CdIn4Br6 (cadmium indium bromide) (#128)
functional: r2SCAN+rVV10
remark: without LO-TO splitting
top optical phonon: 170 cm-1

Ag2CdSiSe3S (#8)
functional: r2SCAN+rVV10
remark: without LO-TO splitting
top optical phonon: 480 cm-1

LaYZn2As2O2 (#99)
functional: DFT-r2SCAN
remark: without LO-TO splitting
top optical phonon: 465 cm-1

Zr5Te6 (zirconium telluride) (#164)
functional: r2SCAN+rVV10
remark: without LO-TO splitting
top optical phonon: 221 cm-1

intermetallic CaAuIn2 (#63)
functional: DFT-r2SCAN
remark: without LO-TO splitting
top optical phonon: 178 cm-1

Ba5Sb4 (Cmce)
functional: r2SCAN+rVV10
remark: without LO-TO splitting
top optical phonon: 159 cm-1

gamma′-tetrairon mononitride
functional: DFT-r2SCAN
remark: without LO-TO splitting
top optical phonon: 708 cm-1

GeNb2O6 (#9)
functional: DFT-r2SCAN
remark: without LO-TO splitting
top optical phonon: 911 cm-1

Ag(AsF6)2 (#2)
functional: r2SCAN+rVV10
remark: without LO-TO splitting
top optical phonon: 764 cm-1

BaAu2Te2S6 (#2)
functional: r2SCAN+rVV10
remark: without LO-TO splitting
top optical phonon: 365 cm-1

Ba6Ca2Ru3TaO18 (#156)
functional: DFT-r2SCAN
remark: has imaginary modes; without LO-TO splitting
top optical phonon: 846 cm-1

WP3O9 (#9)
functional: r2SCAN+U
remark: without LO-TO splitting
top optical phonon: 1336 cm-1

CaFe3Si4O12 (#5)
functional: r2SCAN+U
remark: has imaginary modes; without LO-TO splitting
top optical phonon: 1040 cm-1

RhAsS (#198)
functional: DFT-r2SCAN
remark: without LO-TO splitting
top optical phonon: 384 cm-1

SrTe3S6 (#36)
functional: r2SCAN+rVV10
remark: has imaginary modes; without LO-TO splitting
top optical phonon: 352 cm-1

In2Te2S (#44)
functional: r2SCAN+rVV10
remark: without LO-TO splitting
top optical phonon: 333 cm-1

WN2 (Fd-3m)
functional: DFT-r2SCAN
remark: without LO-TO splitting
top optical phonon: 1252 cm-1

divanadium pentoxide (V2O5) (#14)
functional: r2SCAN+rVV10
remark: without LO-TO splitting
top optical phonon: 1064 cm-1
lab value: V2O5 (layered V2O5 (PDF 41-1426), Pmmn): highest zone-centre phonon = 996 cm⁻¹ (powder, operando Raman spectroscopy)

MgVF5 (C2/c)
functional: r2SCAN+U
remark: has imaginary modes; without LO-TO splitting
top optical phonon: 645 cm-1

MnN2F2 (#12)
functional: r2SCAN+rVV10
remark: without LO-TO splitting
top optical phonon: 2409 cm-1

Hg3BeS4 (mercury beryllium sulfide) (#121)
functional: DFT-r2SCAN
remark: without LO-TO splitting
top optical phonon: 489 cm-1

Ca4Ta2O9 (P-3c1)
functional: DFT-r2SCAN
remark: without LO-TO splitting
top optical phonon: 776 cm-1

Sr4PbO5 (strontium lead oxide) (#79)
functional: DFT-r2SCAN
remark: without LO-TO splitting
top optical phonon: 362 cm-1

K2ZnH4 (Pnma)
functional: DFT-r2SCAN
remark: without LO-TO splitting
top optical phonon: 1590 cm-1